| formula | symmetry | case | method | remark | result | experiment |
|---|---|---|---|---|---|---|
| stannite ZnCu2SiTe4 | I-42m | - | DFT-HSE06 | - | calculated smallest direct gap 1.165 eV | band gap 1.47 eV (tetragonal) |
| ZnHg3CdTe5 | R3m | - | DFT-HSE06 | - | calculated smallest direct gap 0.405 eV | - |
| B1 MgTe | - | - | DFT-HSE06 | - | calculated smallest direct gap 3.026 eV | MgTe (F-43m): band gap 3.67 eV (2 K) |
| In7N2P4As | R3m | -2.25% strain along [11-20], no Poisson relaxation | DFT-HSE06 | - | calculated smallest direct gap 0.259 eV; energy relative to the unstrained cell 4.298 meV/atom; uniaxial stress, positive in tension -2.963 GPa | - |
| AlInN2 | P3m1 | pressurized to 2.5 GPa | DFT-HSE06 | - | calculated smallest direct gap 2.218 eV | Al0.5In0.5N (alloy, wurtzite, P63mc): optical gap 2.56 eV (film, sputtered on sapphire, degenerate n-type 10^20-10^21 cm-3, Burstein-Moss shifted) |
| Bi2OS2 | Ibam | +4.5% [100]/[001] shear strain | HISS+SOC | - | calculated smallest direct gap 2.083 eV | unstrained Bi2OS2 (tetragonal layered, CeOBiS2 type, P4/nmm): band gap 0.99 eV (powder, diffuse reflectance) |
| Zn2HgBeMg2Te6 | C2 | - | DFT-PBEsol | - | calculated smallest direct gap 1.275 eV | - |
| spinel In2CdO4 | Fd-3m | uniaxial strain ε = -0.5% along [001] | DFT-HSE06 | - | calculated smallest direct gap 2.624 eV; energy relative to the unstrained cell 0.105 meV/atom; uniaxial stress, positive in tension -0.472 GPa | - |
| Bi2Mg4O | I4/mmm | - | DFT-r2SCAN | - | calculated smallest direct gap 1.004 eV | - |
| CuAg2C3N3S3 | Cm | +1.2% biaxial strain in the (001) plane | HSE12s | - | calculated smallest direct gap 3.678 eV; energy relative to the unstrained cell 0.285 meV/atom; mean in-plane stress, positive in tension 0.501 GPa | - |
| GeIBr2 | C2/m | - | DFT (LDA) | - | calculated smallest direct gap 2.253 eV | - |
| ZnAgRbS2 | C2/c | lattice parameters set to RbNaZnS2 values | DD-r2SCANH+SOC | - | calculated smallest direct gap 2.670 eV | unstrained ZnAgRbS2 (alloy, I4/mmm): band gap 2.05 eV (UV-vis diffuse reflectance) |
| GeSi4C5 | I-4 | - | HSEsol | - | calculated smallest direct gap 2.903 eV | - |
| SnGeSeTe | P21/m | uniaxial strain ε = -1% along [010] | DFT-HSE06 | doubtful: the step to a band edge, which was taken from another method's bands, may not hold here | calculated smallest direct gap 0.888 eV | - |
| Se4O9 | R-3 | -3% (0001) biaxial strain, out-of-plane dimension fixed | HSE06+D3(BJ) | - | calculated smallest direct gap 3.670 eV | - |
| MgZnGeS4 | I-4 | -1.2% uniaxial strain along [110] | DFT-HSE06 | - | calculated smallest direct gap 3.513 eV | - |